{"formula": "trigonal HfNbS4", "sg": "P-3m1, no. 164", "xc": "PBE+D3(BJ)", "energy of formation [eV per atom]": -1.4}
{"formula": "orthorhombic CdMg4STe4", "sg": "Imm2, no. 44", "xc": "GGA-PBE", "energy of formation [eV per atom]": -0.9}
{"formula": "orthorhombic Ge5Sn7", "sg": "Pmm2, no. 25", "xc": "PET-OMAD-S (machine-learned potential)", "energy of formation [eV per atom]": 0.0}
{"formula": "orthorhombic Ge5Si4Sn", "sg": "Imm2, no. 44", "xc": "GGA-PBE", "energy of formation [eV per atom]": 0.1}
{"formula": "rhombohedral BGaP2", "sg": "R3m, no. 160", "xc": "PBE+D3", "energy of formation [eV per atom]": -0.2}
{"formula": "RbH2PO3Te", "sg": "Cm", "xc": "GGA-PBEsol", "energy of formation [eV per atom]": -1.4}
{"formula": "Sr2ZrSnO6", "sg": "Fm-3m", "xc": "GGA-PBE", "remark": "doubtful: it includes the strain energy of another functional's geometry", "energy of formation [eV per atom]": -2.7}
{"formula": "AuInBr4", "sg": "C2/m", "xc": "PBE+D3(BJ)", "energy of formation [eV per atom]": -0.7}
{"formula": "ScGaZnO4", "sg": "R3m", "xc": "GGA-PBE", "remark": "doubtful: it includes the strain energy of another functional's geometry", "energy of formation [eV per atom]": -2.4}
{"formula": "vacancy-ordered double perovskite potassium hexabromostannate", "sg": "Fm-3m, no. 225", "measured": "K2SnBr6 (phase not stated): formation enthalpy -1218 kJ/mol (298 K)", "xc": "GGA-PBEsol", "remark": "doubtful: it includes the strain energy of another functional's geometry", "energy of formation [eV per atom]": -1.4}
{"formula": "rhombohedral CoNi3Sn4", "sg": "R3, no. 146", "xc": "GGA-PBE", "energy of formation [eV per atom]": 0.0}
{"formula": "monoclinic GaIn", "sg": "C2/m, no. 12", "xc": "rSCAN", "remark": "doubtful: it includes the strain energy of another functional's geometry", "energy of formation [eV per atom]": 0.1}
{"formula": "monoclinic AgAl5Cu4", "sg": "C2/m, no. 12", "xc": "LAK", "remark": "doubtful: it includes the strain energy of another functional's geometry", "energy of formation [eV per atom]": -0.1}
{"formula": "trigonal As5Cs3O9", "sg": "P31m, no. 157", "xc": "SevenNet-l3i5 (machine-learned potential)", "energy of formation [eV per atom]": -1.5}
{"formula": "orthorhombic Co3Si8W", "sg": "Cmmm, no. 65", "xc": "GGA-PBE", "energy of formation [eV per atom]": -0.2}
{"formula": "Ta2NbN3", "sg": "P-6", "xc": "GGA-PBEsol", "energy of formation [eV per atom]": -1.4}
{"formula": "monoclinic CdMn5Se6", "sg": "C2/m, no. 12", "xc": "LDA", "remark": "not the ground state; doubtful: it includes the strain energy of another functional's geometry", "energy of formation [eV per atom]": 0.0}
{"formula": "monoclinic F3Li2MnO", "sg": "C2/m, no. 12", "xc": "PBE+U", "energy of formation [eV per atom]": -2.8}
{"formula": "Fe2Te3", "sg": "P-31c", "xc": "r²SCAN", "remark": "doubtful: it includes the strain energy of another functional's geometry", "energy of formation [eV per atom]": 0.1}
{"formula": "cubic vanadium mononitride", "sg": "Fm-3m, no. 225", "measured": "formation enthalpy -217.1 kJ/mol (298.15 K)", "xc": "GGA-PBEsol", "energy of formation [eV per atom]": -1.2}
{"formula": "chalcopyrite silver indium diselenide", "measured": "formation enthalpy -241.8 kJ/mol", "xc": "r²SCAN", "remark": "doubtful: it includes the strain energy of another functional's geometry", "energy of formation [eV per atom]": -0.5}
{"formula": "tetragonal CuO2Sn", "sg": "P4mm, no. 99", "xc": "PBE+D3(BJ)", "energy of formation [eV per atom]": -0.8}
{"formula": "tetragonal Cd5SeTe4", "sg": "I-4, no. 82", "xc": "PET-OMat-S+D3(BJ) (machine-learned potential)", "energy of formation [eV per atom]": -0.4}
{"formula": "rhombohedral NiPt3Si4", "sg": "R3, no. 146", "xc": "GGA-PBEsol", "energy of formation [eV per atom]": -0.5}
{"formula": "hexagonal FeRuZr3", "sg": "P6_3/m, no. 176", "xc": "GGA-PBE", "energy of formation [eV per atom]": 0.0}
{"formula": "monoclinic AgAu3In2", "sg": "C2/m, no. 12", "xc": "GGA-PBEsol", "energy of formation [eV per atom]": -0.1}
{"formula": "beta-diniobium nitride", "measured": "formation enthalpy -255.6 kJ/mol (298.15 K, combustion bomb calorimetry)", "xc": "GGA-PBE", "remark": "doubtful: it includes the strain energy of another functional's geometry", "energy of formation [eV per atom]": -0.9}
{"formula": "monoclinic GaO3Sc", "sg": "C2/m, no. 12", "xc": "LDA", "remark": "doubtful: it includes the strain energy of another functional's geometry", "energy of formation [eV per atom]": -3.0}
{"formula": "rhombohedral GeO4Si", "sg": "R-3m, no. 166", "xc": "SevenNet-l3i5 (machine-learned potential)", "energy of formation [eV per atom]": -2.1}
{"formula": "In2Sn5", "sg": "C2/m", "xc": "GGA-PBE", "energy of formation [eV per atom]": 0.0}
{"formula": "orthorhombic Al3Ga3N4P2", "sg": "Amm2, no. 38", "xc": "PBE+D3(BJ)", "remark": "doubtful: the cells may differ in a second way, such as a distortion that only some of them made, so their differences needn't come from the stated change", "energy of formation [eV per atom]": -0.3}
{"formula": "GaAlN2", "sg": "P3m1", "case": "P3m1 order with 17% unlike pairs", "xc": "PW91", "remark": "doubtful: it includes the strain energy of another functional's geometry", "energy of formation [eV per atom]": -1.0}